DFT results

AgBiSe$_2$ in P3m1, no. 156 by SevenNet-l3i5 (machine-learned potential) (remark: doubtful: it relaxed to a cell whose proportions differ from the given one's by over 8%) -> volume 32.8 Å³/atom [measured: AgBiSe2 (R-3m): volume 24.77 Å³/atom (diffraction)]
RuPtAgAl in F$\bar{4}$3m, no. 216 by r2SCAN -> volume 14.8 Å³/atom